DFT results

NbHfN₂ (P-1, no. 2) was studied in AM05, where its calculated band-gap energy equals 0.00 eV.
AlCrTiC (P6₃mc, no. 186) was studied in DFT-PBEsol, where its calculated band-gap energy equals 0.00 eV.
wurtzite AlN (P6₃mc, no. 186) was studied in HSE03, where its calculated band-gap energy equals 5.30 eV. In the lab, it shows a band gap of 6.28 eV (hexagonal, 0 K).
Within DFT-r2SCAN, B1 CdO (remark: doubtful: so small a gap may close between the k-points) is found to have a calculated band-gap energy of 0.04 eV. Experiment gives it an optical gap of 2.1 eV (mostly optical data, may exceed electronic gap).
Within DFT-PBE, V₂ZnO₆ (C2, no. 5) is found to have a calculated band-gap energy of 2.45 eV. When V2ZnO6 (C2) is measured, the optical gap is 2.09 eV (from a Tauc plot for an indirect gap, at an unstated temperature, by diffuse reflectance, on a powder).
δ-HAlO₂ (Pmn2₁, no. 31) was studied in PBE0, where its calculated band-gap energy equals 8.56 eV.
SrHF (F-43m, no. 216) (under biaxial strain of +1.5% in the (001) plane) was studied in GW (G₀W₀@PBE), where its calculated band-gap energy equals 7.36 eV.
Within DFT-PBE, CaCO₃ (Pnma, no. 62) (+2% [001] uniaxial strain) is found to have a calculated band-gap energy of 4.67 eV.